Computed values

perturbation theory (r2SCAN+U) predicts that TiSc2O5 (Cmcm) (temperature: 900, bands: hse06, carriers: holes, doping: 19) has an electronic permittivity, as AMSET was given it of 4.4.
HSE06 hybrid DFT gives WIn6O12 (R-3) a theoretical band gap of 3.71 eV.
r2SCAN meta-GGA predicts that Ga2Mg3La (P6/mmm) has a shear modulus of 30 GPa and a Young's modulus of 76 GPa.
strained cells' levels (r2SCAN, without spin-orbit coupling) gives GaCsS2-mC16 an electrons' deformation potential of 0.5 eV.
r2SCAN meta-GGA predicts that InGeSe (R-3m) has a theoretical band gap of 0.47 eV.
HSE06 hybrid DFT gives In2AgAsTe2 (I-4m2) a volume of 32.1 Å³/atom.
r2SCAN+rVV10 predicts that the ZnBa2N2 (110) surface (I4/mmm) has an ionization energy of 2.71 eV.
In the lab, MgTi2O5 (Cmcm) shows a formation enthalpy of -2509 kJ/mol (298 K, NIST-JANAF thermochemical tables). r2SCAN+rVV10 gives karrooite (MgTi2O5) (Cmcm) an energy of formation of -3.32 eV/atom.
DD-RSH-CAM with spin-orbit coupling predicts that chalcopyrite MgGeAs2 has a theoretical band gap of 1.63 eV.
Boltzmann equation in r2SCAN predicts that Cr3Mg2YS8 (R-3m) (remark: without scattering by spins) has a ratio of the best direction's lattice thermal conductivity to the worst's at 300 K by the Boltzmann equation in r2SCAN of 1.09, a lattice thermal conductivity in its worst direction at 300 K by the Boltzmann equation in r2SCAN of 11.24 W/(m K) and a mean lattice thermal conductivity in r2SCAN at 300 K of 11.6 W/(m K).
Boltzmann equation in r2SCAN predicts that Li4Sn2H (Cmmm) has a mean width of the phonons, as a share of their frequency, at 300 K by the Boltzmann equation in r2SCAN of 10.71 %.
r2SCAN meta-GGA gives the BiSc2Se (10-11) surface (P63/mmc) a work function of 4.07 eV.
HSE06 with spin-orbit coupling gives Sn2SeS (P21/m) an excess of the least direct gap over the band gap by HSE06 with spin-orbit coupling of 0.17 eV and a narrowing of HSE06's band gap by spin-orbit coupling of 0.02 eV.
r2SCAN meta-GGA predicts that the monoclinic Cr3Se4 (100) surface has a surface energy of 0.36 J/m2.
r2SCAN meta-GGA gives the TaYN2 (112) surface (Pnma) a work function of 3.58 eV.
Boltzmann equation in r2SCAN predicts that RbCu2TaSe4 (Ama2) has a share of the lattice thermal conductivity that is tunnelling between modes at 300 K by the Boltzmann equation in r2SCAN of 18.54 %, a ratio of the best direction's lattice thermal conductivity to the worst's at 300 K by the Boltzmann equation in r2SCAN of 3.48, a lattice thermal conductivity in its worst direction at 300 K by the Boltzmann equation in r2SCAN of 0.22 W/(m K), a mean width of the phonons, as a share of their frequency, at 300 K by the Boltzmann equation in r2SCAN of 4.53 % and a mean lattice thermal conductivity in r2SCAN at 300 K of 0.463 W/(m K).